DFT results

Al2ScYN4 in #65 by PBE -> energy of formation -1.19 eV/atom
Cu2SrS2 in #139 by PBEsol -> energy of formation -0.96 eV/atom
Al3GaIn5Sb3As6 in #157 by PBE+D3(BJ) (remark: doubtful: it includes the strain energy of another functional's geometry) -> energy of formation -0.15 eV/atom
α-CsCl by PBE+D3(BJ) (remark: doubtful: it includes the strain energy of another functional's geometry) -> energy of formation -2.11 eV/atom; vs observed: formation enthalpy -443.1 kJ/mol (298.15 K, evaluated thermochemical data)
B3N2P in #156 by PBEsol -> energy of formation -0.58 eV/atom
TiSiO4 in P2 by r²SCAN (remark: doubtful: it includes the strain energy of another functional's geometry) -> energy of formation -3.12 eV/atom
Cu2Li3Cl5 in #12 by PBEsol -> energy of formation -1.24 eV/atom
ordered Hf0.5Ti0.5Si2 in #38 by PBEsol (remark: doubtful: it includes the strain energy of another functional's geometry) -> energy of formation -0.67 eV/atom
HfTiSi6O16 in C2 by MACE-MPA-0 (machine-learned potential) -> energy of formation -3.04 eV/atom
SiGe3O8 in P2 by PBEsol+D3(BJ) (remark: doubtful: it includes the strain energy of another functional's geometry) -> energy of formation -2.06 eV/atom
ordered PbS0.5Te0.5 in #166 by r²SCAN (remark: doubtful: it includes the strain energy of another functional's geometry) -> energy of formation -0.56 eV/atom
ordered W0.25Mo0.75Te0.75S0.5Se0.75 in #6 by LAK (remark: doubtful: it includes the strain energy of another functional's geometry) -> energy of formation -0.49 eV/atom
InGaBAlP4 in Pm by PBEsol -> energy of formation -0.22 eV/atom
Ge2BiSb3Te8 in Pm by vdW-DF-cx (remark: doubtful: it includes the strain energy of another functional's geometry) -> energy of formation -0.14 eV/atom
AlAu2Mn in #225 by PBE (remark: doubtful: it includes the strain energy of another functional's geometry) -> energy of formation -0.29 eV/atom
Co4HfZrSiGe3 in Amm2 by MACE-MPA-0 (machine-learned potential) -> energy of formation -0.53 eV/atom